First-principles data

Within DFT-r2SCAN, YGa (Pnma, orthorhombic) is found to have a volume of 23.8 A^3/atom. In the lab, YGa (Cmcm) shows a volume of 23.79 Å³/atom (diffraction).

LiB (lithium monoboride) (P6<sub>3</sub>/mmc, hexagonal) was studied in r2SCAN+rVV10, where its net magnetic moment μ equals 0.00 μB per atom.

Within DFT-r2SCAN, SrMnSb<sub>2</sub> (Pnma, orthorhombic) is found to have a net magnetic moment μ of 0.00 μB per atom.

Rb<sub>3</sub>Mo<sub>7</sub>S<sub>14</sub>F<sub>3</sub> (R3, rhombohedral) (spin-restricted) was studied in r2SCAN+rVV10, where its bulk modulus B equals 38 GPa.

Na3CrS4 (I-43m) (bands: r2scan) was studied in DFT-r2SCAN, where its frontier d-band width W equals 1.10 eV, its maximum hopping amplitude t<sub>max</sub> of the frontier d bands equals 0.070 eV and its on-site energy spread within the frontier d manifold equals 0.00 eV.

Within r2SCAN+rVV10, LiInI<sub>4</sub> (lithium tetraiodoindate) (I-4, tetragonal) is found to have a ρ of 4.38 g cm⁻³, an energy above the convex hull of competing phases of 1 meV/atom and a crystal binding energy relative to isolated atoms of 2.54 eV per atom.

Within DFT-PBE, LiPdRhF<sub>6</sub> (R3, rhombohedral) is found to have a calculated band-gap energy of 0.68 eV.

Ca2GdSiBr3 (P4/mmm) was studied in DFT-r2SCAN (remark: the magnetic order is undecided), where its net magnetic moment μ equals 1.00 μB per atom.

Within DFT-r2SCAN, Mn3Co20B6 (Fm-3m) is found to have a net magnetic moment μ of 1.30 μB per atom. In experiments on Mn3Co20B6 (alloy, Fm-3m), the saturation moment per atom is 0.6931 μB (6 K, SQUID magnetometry).

Within DFT-r2SCAN, Cs<sub>2</sub>Hg<sub>2</sub>I<sub>5</sub>Br (P1, triclinic) is found to have a ρ of 4.78 g cm⁻³, an energy above the convex hull of competing phases of 22 meV/atom and a crystal binding energy relative to isolated atoms of 1.98 eV per atom.

La<sub>2</sub>PtGe<sub>6</sub> (Amm2, orthorhombic) (compare: mixture) was studied in DFT-PBEsol, where its PBEsol equilibrium volume equals 21.49 A^3/atom and its PBEsol formation enthalpy ΔH<sub>f</sub> at 0 K equals -0.622 eV per atom.

Within r2SCAN+rVV10, SbAs (Imm2) is found to have a net magnetic moment μ of 0.00 μB per atom.